Simulation summary

crystal  space group  system  expt.  method  remark  result
hexagonal strontium digallide (SrGa<sub>2</sub>)  P6/mmm  (10-12)-oriented surface  -  r2SCAN+rVV10  -  E<sub>vac</sub> − E<sub>F</sub> 3.2 eV
orthorhombic tungsten monophosphide  -  (101)-oriented surface  -  RPBE  on (101), next to W  RPBE energy of CO<sub>2</sub> fragments coadsorbed on neighboring sites -1.33 eV
cubic Li<sub>2</sub>CuGe  F-43m  -  -  DFT (r2SCAN)  -  volume per atom 13 Å^3/atom
monazite lanthanum(III) phosphate  -  -  volume 12.79 Å³/atom (diffraction)  r2SCAN+rVV10  -  volume per atom 13 Å^3/atom
cubic Al<sub>31</sub>BN<sub>32</sub>  P-43m  (110)-oriented surface  -  DFT (r2SCAN)  -  surface formation energy 2.4 J/m2
beta-ZrSi  Cmcm  -  -  RPA on RPBE's orbitals, for r2SCAN's lowest face  -  RPA surface energy 1.85 J/m2
cubic Mo<sub>3</sub>Zn<sub>2</sub>N  P4<sub>1</sub>32  -  -  r2SCAN+rVV10  -  ρ 9.31 g/cm3; E<sub>compound</sub> − E<sub>competing</sub> phases 35 meV atom⁻¹; energy of cohesion 4.57 eV per atom; density of states at the Fermi level 0.53 per eV per atom
CsNb3O8  P21/m  -  -  DFT (r2SCAN)  -  total magnetic moment per atom 0.0 μ_B/atom